Simulation summary

* trisodium thioantimonite (space group #198): derived from HSE06 and from r²SCAN's bands fitted to HSE06's (with spin-orbit coupling) calculated band gap including spin-orbit coupling 3.17 eV
* ScHI2 (space group #160), temperature: 300, carriers: holes, doping: 19: r²SCAN's bands with HSE06's correction to the gap (with spin-orbit coupling) calculated band gap including spin-orbit coupling 2.69 eV
* ilmenite-type calcium metastannate, temperature: 300, carriers: electrons, doping: 19: r²SCAN's bands with HSE06's correction to the gap (with spin-orbit coupling) calculated band gap including spin-orbit coupling 4.79 eV; vs observed: band gap 4.4 eV (powder, optical absorption)
* CsNdO2 (space group P63/mmc): r²SCAN's bands with HSE06's correction to the gap (with spin-orbit coupling) (remark: 4f levels left out) calculated band gap including spin-orbit coupling 4.17 eV
* Cs2PoI6 (space group #225), gap: HSE06, wavelength: 589, thickness: 500: HSE06, changed by as much as spin-orbit coupling changes PBE's calculated band gap including spin-orbit coupling 1.60 eV
* CuAlSi2As4 (space group #82), temperature: 300, carriers: holes, doping: 18: r²SCAN's bands with HSE06's correction to the gap (with spin-orbit coupling) calculated band gap including spin-orbit coupling 1.37 eV
* Li2HfN2 (space group P-3m1), temperature: 300, carriers: holes, doping: 19: r²SCAN's bands with HSE06's correction to the gap (with spin-orbit coupling) calculated band gap including spin-orbit coupling 2.92 eV
* WSi2P4 (space group #194), gap: HSE06, wavelength: 589, thickness: 500: HSE06 (with r²SCAN's spin-orbit coupling added) calculated band gap including spin-orbit coupling 0.52 eV, calculated E_g^dir − E_g (with SOC) 0.00 eV
* LaCuOS (space group P4/nmm), temperature: 300, bands: hse06, carriers: holes, doping: 19: derived from HSE06 and from r²SCAN's bands fitted to HSE06's (with spin-orbit coupling) calculated band gap including spin-orbit coupling 2.89 eV; vs observed: band gap 3.1 eV (ZrCuSiAs type)
* AgBI4 (space group #82), temperature: 300, bands: hse06, carriers: holes, doping: 19: derived from HSE06 and from r²SCAN's bands fitted to HSE06's (with spin-orbit coupling) calculated band gap including spin-orbit coupling 3.45 eV
* beryllium monoxide (space group #61), temperature: 300, bands: hse06, carriers: holes, doping: 19: derived from HSE06 and from r²SCAN's bands fitted to HSE06's (with spin-orbit coupling) calculated band gap including spin-orbit coupling 9.19 eV; vs observed: BeO (P63mc): band gap 10.59 eV (ground-state structure, not zinc-blende)
* Cu5AuTa2Se8 (space group #111): HSE calculated band gap including spin-orbit coupling 2.13 eV
* KSbTe2 (space group #166), temperature: 300, carriers: holes, doping: 19: r²SCAN's bands with HSE06's correction to the gap (with spin-orbit coupling) calculated band gap including spin-orbit coupling 1.06 eV
* RbK3Nb3SbO12 (space group #8): HSE calculated band gap including spin-orbit coupling 3.55 eV
* Cd3ZnTe4 (space group I-42m), temperature: 300, bands: hse06, carriers: electrons, doping: 19: derived from HSE06 and from r²SCAN's bands fitted to HSE06's (with spin-orbit coupling) calculated band gap including spin-orbit coupling 1.43 eV
* Li3CuS2 (space group P-4m2), temperature: 300, bands: hse06, carriers: holes, doping: 19: derived from HSE06 and from r²SCAN's bands fitted to HSE06's (with spin-orbit coupling) calculated band gap including spin-orbit coupling 3.36 eV
* SmAgSe2 (space group #156), temperature: 300, carriers: holes, doping: 19: derived from HSE06 and from r²SCAN's bands with HSE06's correction to the gap (with spin-orbit coupling) (remark: 4f levels left out) calculated band gap including spin-orbit coupling 2.32 eV
* NaInS2 (space group #166), temperature: 300, bands: hse06, carriers: holes, doping: 19: derived from HSE06 and from r²SCAN's bands fitted to HSE06's (with spin-orbit coupling) calculated band gap including spin-orbit coupling 2.80 eV; vs observed: band gap 2.3 eV
* MgTeCl6 (space group #146), gap: G0W0, wavelength: 230, thickness: 500: G₀W₀@r²SCAN (with r²SCAN's spin-orbit coupling added) calculated band gap including spin-orbit coupling 4.63 eV, calculated E_g^dir − E_g (with SOC) 0.03 eV
* Cs2Ag3I7 (space group Pm), gap: HSE06, wavelength: 589, thickness: 500: HSE06 (with r²SCAN's spin-orbit coupling added) calculated band gap including spin-orbit coupling 1.32 eV, calculated E_g^dir − E_g (with SOC) 0.07 eV
* α-trisilicon tetranitride, temperature: 300, bands: hse06, carriers: electrons, doping: 19: derived from HSE06 and from r²SCAN's bands fitted to HSE06's (with spin-orbit coupling) calculated band gap including spin-orbit coupling 6.14 eV; vs observed: optical gap 5.6 eV (powder, diffuse reflectance edge)
* ordered PdI0.5Cl1.5 (space group #1), temperature: 300, bands: hse06, carriers: holes, doping: 19: derived from HSE06 and from r²SCAN's bands fitted to HSE06's (with spin-orbit coupling) calculated band gap including spin-orbit coupling 1.33 eV
* TlNbCl6 (space group #148), temperature: 300, bands: hse06, carriers: holes, doping: 19: derived from HSE06 and from r²SCAN's bands fitted to HSE06's (with spin-orbit coupling) calculated band gap including spin-orbit coupling 3.09 eV
* Ba2ZnS3 (space group Pnma), temperature: 300, bands: hse06, carriers: holes, doping: 19: derived from HSE06 and from r²SCAN's bands fitted to HSE06's (with spin-orbit coupling) calculated band gap including spin-orbit coupling 2.91 eV; vs observed: band gap 3.18 eV (powder, optical absorption spectrum)
* ordered Hg0.2Zn0.8Te (space group #44), temperature: 300, bands: hse06, carriers: electrons, doping: 19: derived from HSE06 and from r²SCAN's bands fitted to HSE06's (with spin-orbit coupling) calculated band gap including spin-orbit coupling 1.40 eV
* KGaSbH (space group #31), temperature: 300, bands: hse06, carriers: electrons, doping: 19: derived from HSE06 and from r²SCAN's bands fitted to HSE06's (with spin-orbit coupling) calculated band gap including spin-orbit coupling 1.53 eV
* spinel cadmium orthosilicate, temperature: 300, carriers: electrons, doping: 19: r²SCAN's bands with HSE06's correction to the gap (with spin-orbit coupling) calculated band gap including spin-orbit coupling 2.87 eV
* PX-phase lead(II) titanate, temperature: 300, bands: hse06, carriers: holes, doping: 19: derived from HSE06 and from r²SCAN's bands fitted to HSE06's (with spin-orbit coupling) calculated band gap including spin-orbit coupling 3.55 eV
* YHSe (space group P63/mmc), temperature: 300, carriers: holes, doping: 19: r²SCAN's bands with HSE06's correction to the gap (with spin-orbit coupling) calculated band gap including spin-orbit coupling 2.67 eV
* indium antimonate (space group #109), temperature: 300, bands: hse06, carriers: holes, doping: 19: derived from HSE06 and from r²SCAN's bands fitted to HSE06's (with spin-orbit coupling) calculated band gap including spin-orbit coupling 2.31 eV
* LuAgSe2 (space group #164), temperature: 300, carriers: holes, doping: 19: derived from HSE06 and from r²SCAN's bands with HSE06's correction to the gap (with spin-orbit coupling) calculated band gap including spin-orbit coupling 1.84 eV
* Ba7HfSn6O21 (space group #148): HSE calculated band gap including spin-orbit coupling 3.41 eV, D_calc 7.38 g/cc, signed distance to the hull of all other phases (positive above) -1 meV/atom